Simulation summary

[PBE0] orthorhombic SiGe (Pmma, #51), Ta(Si) center, substitution level 1/16 (remark: doubtful: the moment doesn't fit the electron count, so bands are partly filled on this k-mesh): calculated widest band gap in the vicinity of the Fermi level = 0.224 eV, calculated energy gap between occupied and unoccupied states = 0.000 eV, total magnetization of the cell = 0.750 μB, max. atomic spin moment ms = 0.459 μB [experiment: Si0.5Ge0.5 (alloy, amorphous): optical gap 1.45 eV (film, hydrogenated a-Si,Ge:H, about 50 at.% Ge, glow discharge, Tauc plot)]
[PBEsol] ferroelectric orthorhombic zirconia: lattice constant a = 5.257 Å, cell parameter along the b axis = 5.050 Å, c = 5.070 Å [experiment: a = 5.26, b = 5.068, c = 5.077 Å (diffraction, on the paper's own axes)]
[LDA] rhombohedral Ga3P3H2 (R3m, #160): cell volume per atom = 16.6 Å3/atom
[PBE0@PBE] 2H-gallium arsenide (11-20) surface, 10.2-Å-thick slab: calculated lowest direct band-gap energy E_dir = 2.601 eV [experiment: bulk GaAs (sphalerite, F-43m): band gap 1.43 eV (at Γ)]
[PBE] CaFe2PAs (I4mm), (100) surface, 7.8 Å film (remark: doubtful): vacuum work function = 4.17 eV
[PBE] Cd2ZnS3 (P3m1), In substituting for Zn (site 1 of 2), 1 in 6: lattice constant a = 4.114 Å, c = 20.16 Å, average bond length at the dopant site (4 nearest neighbors) = 2.677 Å, ΔV/V (per-atom volumes) = 2.207 %
[PBEsol] Hg2SSe (Pmc21): E_form = -0.18 eV/atom
[r²SCAN] cubic AlGa3Sb4 (aluminum gallium antimonide) (P-43m, #215), Ge(Ga) center, substitution level 1/12: lattice constant a = 6.168 Å, average bond length at the dopant site (4 nearest neighbors) = 2.719 Å, ΔV/V (per-atom volumes) = 0.964 %
[PET-OMat-S+D3(BJ) (machine-learned potential)] rhombohedral GaInSeTe (R3m, #160): cell volume per atom = 29.4 Å3/atom
[PBEsol] hexagonal intermetallic NiCu (P-6m2, #187): lattice constant a = 2.467 Å, c = 4.095 Å, density = 9.402 g/cc, mean nearest-neighbour distance = 2.467 Å, minimum interatomic distance = 2.467 Å
[PBE] Sn3Ge2Si (P3m1), Sb substituting for Si, 1 in 4: lattice constant a = 4.415 Å, c = 10.80 Å, average bond length at the dopant site (4 nearest neighbors) = 2.837 Å, ΔV/V (per-atom volumes) = 3.348 %
[rev-vdW-DF2] monoclinic Mo4SSe7 (Cm, #8), isolated sheet, 1 layer thick (remark: doubtful): IP = 5.52 eV
[PBE0] tetragonal Mg4SiGe (P4/mmm, #123): calculated widest band gap in the vicinity of the Fermi level = 1.110 eV, calculated energy gap between occupied and unoccupied states = 1.110 eV
[PET-OMat-S+D3(BJ) (machine-learned potential)] orthorhombic ScNbSi2 (scandium niobium silicide) (Pmn2_1, #31), (010)-oriented surface, 13.9-Å-thick slab: E_surf = 2.17 J m⁻²
[rev-vdW-DF2] monoclinic intermetallic Ag5CuSn2 (Pm, #6): DOS within ~0.4 eV of EF = 0.263 states/eV per atom
[PBEsol] PtAl (P4/mmm), (110) surface, 13.5 Å film: DOS within ~0.2 eV of EF = 0.319 states/eV per atom
[vdW-DF-C09] Hf2Se3Te (Cm), sheet, 1 layer (remark: doubtful: it includes the strain energy of another functional's geometry): E_form = -1.14 eV/atom
[PBE] intermetallic PtGa, (001)-cut slab, thickness: approx. 8 Å: DOS within ~0.2 eV of EF = 0.323 states/eV per atom
[LAK] cubic boron arsenide (110) surface (F-43m, #216), 8.4-Å-thick slab: IP = 5.49 eV
[rVV10] rhombohedral CdCl2 (cadmium chloride) (R-3m, #166), isolated sheet, 1 layer thick: IP = 8.09 eV
[HSE06] trigonal TiPBr (P3m1, #156), isolated sheet, N = 2 layers: calculated bandgap energy = 1.45 eV
[LDA] orthorhombic BP (boron phosphide) (Fmm2, #42), isolated sheet, 1 layer thick: cleavage energy Ecl = 0.15 J m⁻²
[rigid-ion Morse (force field)] trigonal ZrSiO4 (zirconium silicate) (P321, #150): cell volume per atom = 21.3 Å3/atom [experiment: ZrSiO4 (I41/amd): volume 10.94 Å³/atom (diffraction)]
[MACE-MPA-0 (machine-learned potential)] Pd2Si (Fm-3m), Au substituting for Pd, 1 in 16: energy of substitution = 1.09 eV
[PBEsol] MnNiAl2 (P4/mmm): DOS within ~0.2 eV of EF = 0.471 states/eV per atom, Fermi velocity averaged over the Fermi surface = 4.240 10⁵ m/s, degree of spin polarisation around EF = -22.16 %, max. atomic spin moment ms = 2.178 μB
[r²SCAN+rVV10] MnZnCl4 (C2/m), sheet, 2 layers: IP = 6.93 eV
[HSE06@PBE] MgCdZn6O8 (Cm): calculated bandgap energy = 2.55 eV
[r²SCAN0] monoclinic Sn2GeSi3N8 (Pm, #6): calculated widest band gap in the vicinity of the Fermi level = 4.276 eV, calculated energy gap between occupied and unoccupied states = 4.276 eV
[PBEsol] rhombohedral In3GaSb4 (indium gallium antimonide) (R3m, #160), neutral In(Sb) center (site 4 of 4), 32 atoms per supercell, pure elements as reference: ΔEf = 1.20 eV
[PBE] FeTeS (P21/c), (010) surface, 8.9 Å film (remark: doubtful): vacuum work function = 4.63 eV
[PBEsol] full-Heusler Mn2VSi (110) surface, 7.9-Å-thick slab (remark: doubtful): net spin moment = 0.44 μB/atom
[WC] wurtzite gallium phosphide (10-10) surface (P6_3mc, #186), 6.7-Å-thick slab (remark: doubtful: it includes the strain energy of another functional's geometry): E_surf = 0.72 J m⁻² [experiment: GaP (zinc-blende, F-43m): surface energy 1.9 J/m² ((110) face)]